When Au2AgSn in P-6m2, hexagonal is calculated with DFT (PBEsol), the volume is 21.1 Å³/atom.

We ran vdW-DF-C09 on InAlO3 in Cm and found that its volume is 11.1 Å³/atom.

We ran rigid-ion Morse (force field) on Ba3SiO5 in I4/mcm and found that its volume is 17.0 Å³/atom. Experimentally, Ba3SiO5 (I4/mcm) has a volume of 16.62 Å³/atom (diffraction).

When HfSnO4 in Cmmm, orthorhombic is calculated with r2SCAN+rVV10, the volume is 12.3 Å³/atom.

We ran DFT (PBEsol) on WMo in Imma, orthorhombic and found that its volume is 15.5 Å³/atom.

When L12 Ag3Au in Pm-3m is calculated with DFT (PBE), the volume is 17.8 Å³/atom.

We ran r2SCAN meta-GGA on B1 sodium hydride and found that its volume is 13.7 Å³/atom. Measurements on it find a volume of 14.53 Å³/atom (diffraction).

When TiCrN2 in P4/mmm is calculated with DFT (PBEsol), the volume is 8.9 Å³/atom.